First-principles data

- CdSiO3 (Ibam, orthorhombic), at the lattice parameters of ZnSiO3: GW (G0W0@r²SCAN) calculated band gap 4.75 eV [observed: unstrained CdSiO3 (P21/c): band gap 5.1 eV (powder, 10 K, synchrotron UV-VUV luminescence excitation edge)]
- MAX-phase GaZr2C: rev-vdW-DF2 density of states within about 0.2 eV of the Fermi level 0.372 states/eV per atom
- Ga5InBSb7 (R3m, rhombohedral): PET-OMat-S+D3(BJ) (machine-learned potential) (remark: without LO-TO splitting) highest zone-center phonon 525 cm-1
- zinc-blende BeS, +2% strain applied along the [110] axis: HSE06 calculated smallest direct gap 6.669 eV